crystal  symmetry  functional  theoretical band gap [eV]  measured
Zn4InP  F-43m  HSE  2.54  -
barium titanium selenide  Cmc2_1  HSE  0.05  BaTiSe3 (P31c): band gap = 0.2 eV (lowest absorption edge in polarised infrared transmission)